Calculated properties

- O₅PV [P4/nmm], starting from the P4/nmm structure: r²SCAN isotropic shear modulus μ (Hill approximation) 45.09 GPa, Hill Young's modulus E_H 111.0 GPa, elastic tensor component C11 300.8 GPa, elastic tensor component C12 92.14 GPa, elastic tensor component C13 25.94 GPa
- BaO₆Ti₂Zr [P4/mmm]: GGA-PBEsol heat of formation -2.92 eV per atom
- Nb8Ti [I4/mmm], -1.2% biaxial strain in the (100) plane: HSE density of states within about 0.2 eV of the Fermi energy 1.174 states/eV per atom, ΔE vs. the undeformed cell 4.055 meV per atom, avg. in-plane stress (+ = tension) -3.166 GPa
- Pb₂STe₄Zn₃ [R3m]: PET-MAD-S 1.6 (machine-learned potential) (remark: without LO-TO splitting) maximum zone-center phonon frequency (no LO-TO splitting) 250 cm^-1
- AlGa2N3 [P-3m1]: r2SCAN+rVV10 calculated energy gap 1.95 eV; vs measured: AlGa2N3 (alloy, P63mc): band gap = 4.09 eV (film, photoluminescence peak)
- AuCuZn₂ [Pmmn], (001) in-plane biaxial strain of -2.4%, no out-of-plane cell relaxation: PET-OMat-S (machine-learned potential) lowest Γ-point phonon frequency excluding acoustic modes (imaginary reported as negative) 57.26 cm^-1
- CdCu₂In₂Se₅ [Cm]: SevenNet-l3i5 (machine-learned potential) bulk elastic modulus 52 GPa
- Mo₂NZn [P6₃/mmc]: r²SCAN volume 12.5 A^3/atom
- Co₂CuFe₂Ga₂Ni [P4̄m2]: GGA-PBEsol density 8.972 g/cm3, average nearest-neighbour interatomic distance 2.480 Å, a 3.684 Å, cell parameter along the c axis 6.698 Å, ⟨d_NN⟩ (Cu site, 12-fold coordination) 2.540 Å
- InSSbSe₂ [P3m1], ε_[112̄0] = -0.5%, uniaxial: OFR2 strong-absorption edge at α = 10 × 10⁴ cm⁻¹ 1.630 eV, 589 nm reflectivity 45.72 %, refractive index n (λ = 589 nm) 3.993, optical constant k at λ = 589 nm 2.120, refractive index n (λ = 193 nm) 1.297, optical constant k at λ = 193 nm 1.608
- SSe₂Zn₃ [Pm]: r²SCAN volume 21.6 A^3/atom
- GeSe₃Tl₂ [P1̄]: B3PW91 calculated lowest direct band-gap energy E_dir 2.076 eV; vs measured: band gap = 1.7 eV (triclinic)